Simulation summary

* rock-salt cesium chloride (Fm$\bar{3}$m, #225): hybrid DFT (HSE06) calculated smallest valence-to-conduction band gap at the same k-point 6.131 eV; vs experimental value: CsCl (Pm-3m): band gap = 8.3 eV
* monoclinic In$_3$Al$_2$GaP$_3$As$_3$(010) slab (Cm, #8), 6.1 Å thick film: PBE0@PBE calculated smallest valence-to-conduction band gap at the same k-point 1.964 eV
* hexagonal AlInO$_3$ (P6$_3$/mmc, #194): PBE0@PBE calculated smallest valence-to-conduction band gap at the same k-point 5.063 eV
* hexagonal NaSnN(11$\bar{2}$0) slab (P6$_3$mc, #186), 8.3 Å thick film: hybrid DFT (HSE06) calculated smallest valence-to-conduction band gap at the same k-point 1.176 eV
* rock-salt ZnO (Fm-3m): PBE+D3 calculated smallest valence-to-conduction band gap at the same k-point 1.919 eV; vs experimental value: ZnO (P63mc): band gap = 3.35 eV (300 K)
* rock-salt barium telluride(110) slab, 7.5 Å thick film: hybrid DFT (HSE06) calculated smallest valence-to-conduction band gap at the same k-point 1.572 eV
* orthorhombic ordered AlP$_{0.2}$As$_{0.6}$Sb$_{0.2}$(010) slab (Imm2, #44), 4.1 Å thick film: HSEsol calculated smallest valence-to-conduction band gap at the same k-point 2.140 eV
* trigonal B$_2$AsSb(11$\bar{2}$0) slab (P3m1, #156), 7.1 Å thick film: LAK calculated smallest valence-to-conduction band gap at the same k-point 1.405 eV
* monoclinic Cd$_2$ZnSTe$_2$(010) slab (Cm, #8), 8.8 Å thick film: DFT (PBE) calculated smallest valence-to-conduction band gap at the same k-point 1.589 eV
* rutile zinc fluoride(110) slab (P4$_2$/mnm, #136), 6.7 Å thick film: HSE06@PBE calculated smallest valence-to-conduction band gap at the same k-point 5.830 eV; vs experimental value: bulk ZnF2 (P42/mnm): band gap = 7.0 eV
* monoclinic ordered CaGeSe$_{1.5}$Te$_{1.5}$(010) slab (Cm, #8), 7.2 Å thick film: PW91 calculated smallest valence-to-conduction band gap at the same k-point 0.544 eV
* SrHfO3 (Pnma), (001) surface, 11.5 Å film: DFT (PBEsol) calculated smallest valence-to-conduction band gap at the same k-point 3.824 eV; vs experimental value: SrHfO3 (Pnma): band gap = 6.1 eV (film, spectroscopic ellipsometry)